According to HSE, the rhombohedral BaNiSn₂(11-20) surface (R-3m) (8.7 Å thick film) (remark: doubtful: it includes the strain energy of another functional's geometry) has a surface energy γ of 0.7 J/m2.
At the AM05 level, a neutral Ru interstitial in K4RuN6O12 (R-3) (46-atom cell, from the pure elements) (remark: doubtful: it includes the strain energy of another functional's geometry) shows a formation energy E_f of 2.2 eV.
At the MACE-MPA-0 (machine-learned potential) level, the tetragonal NiTi₂Zn₅(1 0 0) surface (I4/mmm) (9.6 Å thick film) shows a surface energy γ of 1.4 J/m2.
According to r2SCAN+SOC, hexagonal Al₃RuSn₂Y₃ (P-62m) (remark: doubtful: it includes the strain energy of another functional's geometry) has a heat of formation of -0.8 eV per atom.
According to GGA-PBEsol, tetragonal Al₃CuRu (I4mm) (remark: without LO-TO splitting) has a highest optical phonon frequency at Γ of 428 cm⁻¹.
At the PBE0 level, rhombohedral ordered Cd₀.₅Hg₀.₅S₀.₂₅Se₀.₇₅ (R3m) shows a calculated largest spacing between adjacent energy levels near the Fermi level of 1.114 eV and a calculated energy separation between the highest filled and lowest empty states of 1.114 eV.
According to r²SCAN, Y substituting for W in D019 WIr3 (P63/mmc) (1 in 6) has a substitution energy of -0.7 eV.
According to HSE12, the (010) surface of NiCu2Sn4 (C2/m) (6.2 Å film) has a DOS within ~0.2 eV of E_F of 0.365 states/eV per atom.
At the WC level, a sheet of NbS₆Sn₂ shows a DOS within ~0.4 eV of E_F of 0.241 states/eV per atom.
According to r²SCAN, Sc3In2AlN6 (P-3m1) has a lattice constant a of 3.192 Å and a unit cell dimension c of 15.42 Å.
According to r2SCAN+rVV10, cubic AgCl₆Cs₂Fe (Fm-3m) (remark: not the ground state; doubtful) has a directionally averaged hole effective mass (harmonic mean) of 0.738 mₑ.
At the SevenNet-l3i5+D3(BJ) (machine-learned potential) level, orthorhombic GdO₆Sc₂Y (Pmn2₁) shows a v_t (polycrystal) of 3.622 km/s and a Debye characteristic temperature from elastic data of 520.2 K.
According to r²SCAN, a V_{O}⁰ center in tetragonal Cd₂GaNaO₄ (I-42m) (supercell of 40 atoms) has a max. displacement of host atoms of 0.357 Å.
At the GGA-PBEsol level, FeBi2 (I4/mcm) shows a magnetic moment per atom of 0.8 μB/atom.
At the MS0 level, a (101) film of LaRu2Sb2 (about 8 Å thick (on the ordered crystal's own axes), with Bi for the outermost Sb) shows a DOS within ~0.2 eV of E_F of 0.657 states/eV per atom.
According to HSE, a V_{Al}⁰ center in hexagonal Al₃FeSn₂Y₃ (P-62m) (27-atom supercell, referenced to the pure elements) (remark: doubtful: it includes the strain energy of another functional's geometry) has a formation energy E_f of 2.6 eV.
At the AM05 level, a Pd_{Zr}⁰ center in cubic Pd₃Zr (Pm-3m) (32-atom supercell, Pd-rich conditions) (remark: doubtful: it includes the strain energy of another functional's geometry) shows a formation energy E_f of -0.9 eV.
According to r²SCAN, the (11-20) surface of BaSrPdGa (R3m) (6.7 Å film) has a mean NN distance of 2.852 Å, a slab thickness between the outermost nuclei of 4.833 Å and a shortest interatomic contact of 2.438 Å.
According to HSE06+D3(BJ), monoclinic ordered HfSe₁.₅Te₀.₅ (C2/m) has a DOS within ~0.4 eV of E_F of 0.095 states/eV per atom.
At the HSE level, cubic GeHf (Fm-3m) shows a calculated band-gap energy of 0.0 eV. Experimentally, GeHf (Pnma) has a band gap of 0 eV (metallic, no gap).
According to r2SCAN+SOC, tetragonal LaN₂Sm (P4/mmm) has a magnetic moment per atom of 1.2 μB/atom.
At the GGA-PBEsol level, tetragonal Ga₅Mn₂Ti (I4/mmm) (remark: without LO-TO splitting) shows a highest optical phonon frequency at Γ of 276 cm⁻¹.
According to SevenNet-0 (machine-learned potential), a Ga_{V}⁰ center in tetragonal GaRh₂V (I4/mmm) (32-atom supercell, referenced to the pure elements) has a formation energy E_f of -0.7 eV.
According to HSE06+D3(BJ), a sheet of rhombohedral F₂NpO₂ (R-3m) (1 monolayer) (remark: doubtful) has an average electron effective mass of 6.37 mₑ.